{"compound": "Eu2MgTcO6", "space_group": "C2/m, #12", "method": "r2SCAN meta-GGA", "magnetization M [μB/atom]": 1.5}
{"compound": "Cs2Rb2RhO4", "space_group": "C2/m, #12", "method": "r2SCAN meta-GGA", "magnetization M [μB/atom]": 0.0}
{"compound": "Cs2MnCl4", "space_group": "P21/m", "method": "r²SCAN+U+rVV10", "magnetization M [μB/atom]": 0.0}
{"compound": "CsPuCl4", "space_group": "P2_1/c, #14", "method": "r²SCAN+rVV10", "magnetization M [μB/atom]": 0.8}
{"compound": "Cs2Np2SeS3", "space_group": "P3m1", "method": "r²SCAN+rVV10", "magnetization M [μB/atom]": 1.0}
{"compound": "Fe6Ga2B", "space_group": "P-62m, #189", "method": "r2SCAN meta-GGA", "magnetization M [μB/atom]": 1.7}
{"compound": "Ti4Ni15Zn", "space_group": "P4/mmm, #123", "method": "r2SCAN meta-GGA", "magnetization M [μB/atom]": 0.1}
{"compound": "Tl3Cu2CdF9", "space_group": "C2, #5", "method": "r²SCAN+U", "magnetization M [μB/atom]": 0.0}
{"compound": "iron(III) borate (FeBO3)", "space_group": "Pnma, #62", "method": "r²SCAN+U", "magnetization M [μB/atom]": 0.0}
{"compound": "La6MgZn5", "space_group": "Immm, #71", "method": "r2SCAN meta-GGA", "magnetization M [μB/atom]": 0.0}
{"compound": "Ba3CoTa2O9", "space_group": "P-3m1", "method": "r²SCAN+U", "magnetization M [μB/atom]": 0.0, "lab value": "saturation moment per atom = 0.1033 μB (hexagonal (trigonal) triple perovskite, powder, 2.1 K, magnetisation isotherm)"}
{"compound": "TiW", "space_group": "Cmmm", "method": "r2SCAN meta-GGA", "magnetization M [μB/atom]": 0.0}
{"compound": "NaMnPdO4", "space_group": "Imma, #74", "method": "r²SCAN+U", "magnetization M [μB/atom]": 0.0}
{"compound": "Mn2Te2S", "space_group": "R-3m", "method": "r²SCAN+rVV10", "magnetization M [μB/atom]": 1.6}
{"compound": "YMgNi10", "space_group": "Pmmm, #47", "method": "r2SCAN meta-GGA", "magnetization M [μB/atom]": 0.4}
{"compound": "ScZrFeSi2", "space_group": "C2/m, #12", "method": "r2SCAN meta-GGA", "magnetization M [μB/atom]": 0.0}